Computed values

[LDA] Si5C3Ge2 (Imm2): near-Fermi-level density of states (DOS, window half-width ≈ 0.2 eV) = 0.134 states/eV per atom
[LAK] cubic boron arsenide, -2.4% isotropic strain within the (001) plane: volume per atom = 14 Å3/atom [measured: unstrained BAs (F-43m): volume 13.63 Å³/atom (diffraction)]
[LDA] Al2 Ga1 In1 O6 (#8), +1.5% isotropic strain within the (010) plane: direction-averaged hole mass mh (harmonic mean) = 2.761 m_e
[PBE] ScInSe2Te, sheet (remark: doubtful): IP = 5.2 eV
[PBE+D3(BJ)] indium monoselenide (#160): lowest zone-center optical phonon frequency (negative if imaginary) = 38.81 cm-1
[SevenNet-l3i5+D3(BJ) (machine-learned potential)] aluminum nitride, uniaxial strain ε = -0.5% along [0001]: energy relative to the unstrained structure = 0.239 meV/atom, axial stress under uniaxial loading (tensile positive) = -1.477 GPa
[B3LYP] rhombohedral boron nitride: calculated minimum direct band gap = 6.436 eV [measured: BN (hexagonal (layered), P63/mmc): smallest direct gap 6.42 eV (film, 300 K, photocurrent excitation spectroscopy)]
[r2SCAN] Be3Mn (Pm-3m) (remark: without LO-TO splitting): highest-frequency Γ mode without LO–TO splitting = 587 cm-1
[r²SCAN+rVV10] MgZn7S6Se2 (P3m1), +3% biaxial strain in the (0001) plane: electron effective mass m* = 0.18 m_e
[WC] F2 Ta1 Te1 (#123): lowest zone-center optical phonon frequency (negative if imaginary) = 59.62 cm-1
[LDA] Pb2TiRuO6 (P4/mmm): near-Fermi-level density of states (DOS, window half-width ≈ 0.2 eV) = 0.367 states/eV per atom
[RPBE] Cr1 Nb1 Se2 (#187), +2% isotropic strain within the (10-10) plane (remark: not the ground state): near-Fermi-level density of states (DOS, window half-width ≈ 0.2 eV) = 0.412 states/eV per atom, Fermi velocity averaged over the Fermi surface = 3.255 10⁵ m/s, spin polarization ratio near the Fermi energy = 36.34 %, maximum local spin moment = 3.773 Bohr magnetons